Computed values

With r²SCAN+rVV10, we obtain for S2Ti (R-3m) a cell volume per atom of 19.6 A^3/atom. As measured, S2Ti (C2/m) has a volume of 39.12 Å³/atom (diffraction). With r²SCAN + SOC, we obtain for Mn2HfF8 (C2/m) a magnetocrystalline anisotropy coefficient of 0.079 MJ/m³ and a magnetocrystalline energy of 0.035 meV per magnetic atom. With r2SCAN meta-GGA, we obtain for IrNi6Zn (P4/mmm) a N(E_F) including spin-orbit coupling of 0.80 per eV per atom and a cohesive energy including spin-orbit coupling of 4.47 eV per atom. Calculations on Al4Ni15V (P4/mmm) with r2SCAN meta-GGA yield a magnetic moment on the vanadium atom of -0.13 μ_B. With r2SCAN meta-GGA, we obtain for NiPtV6 (Pm-3) an elastic stiffness constant C11 of 399 GPa, an elastic stiffness constant C12 of 109 GPa and an elastic stiffness constant C44 of 86.8 GPa. Calculations on La2Cu4InAl3 (P-4m2) with r2SCAN meta-GGA yield an unscreened free-electron (Drude) plasma energy of 4.74 eV, a smallest principal value of unscreened ħω_p of 4.24 eV, a first (lowest) plasmon energy of 12.78 eV, a Q_LSP (−ε′/ε″) at 633 nm of 0.05, a fraction of incident sunlight absorbed by an opaque specimen of 38 % and a luminous transmittance T_lum for a 10 nm thin film of 32 %. Calculations on α-NiO6PbSe2 with r²SCAN+U shifted to the HSE06 gap yield an optical absorption edge at 1 μm⁻¹ (direct transitions only) of 4.77 eV, a theoretical offset of the absorption onset above the band gap of 0.24 eV, an optical absorption edge at 10 μm⁻¹ (direct transitions only) of 5.10 eV, a direct-transition absorption coefficient α(589 nm) of 0.00 per μm and a theoretical maximum power conversion efficiency of a 0.5 μm thick solar cell from direct absorption of 0.0 %. With r2SCAN meta-GGA, we obtain for Y2Ni3AgSn4 (P-4m2) a bulk resistivity times mean free path along the axis where the product is largest of 19.0 ×10⁻¹⁶ Ω m². With r²SCAN+rVV10, we obtain for Nb2NiTe5 (Cmcm) an imaginary part of the interband dielectric function at 0.5 eV of 15, an imaginary part of the interband dielectric function at 0.75 eV of 9.3, an imaginary part of the interband dielectric function at 1 eV of 19, an imaginary part of the interband dielectric function at 1.25 eV of 20, an imaginary part of the interband dielectric function at 1.5 eV of 18 and an imaginary part of the interband dielectric function at 2 eV of 15. Calculations on LaO9P3 (C2221) with HSE06 hybrid DFT yield a theoretical E_g (direct) of 7.50 eV and a bandgap calculated with spin–orbit coupling (SOC) of 7.47 eV. Calculations on Cs3K2O6Os (C2/m) with r2SCAN meta-GGA yield a net spin moment of 0.08 μ_B/atom. Calculations on Cu3RuZn4 (P4/mmm) with r2SCAN meta-GGA yield a ⟨V_Bader⟩(Ru) of 16.8 Å^3, a ⟨V_Bader⟩(Cu) of 12.5 Å^3 and a ⟨V_Bader⟩(Zn) of 11.8 Å^3.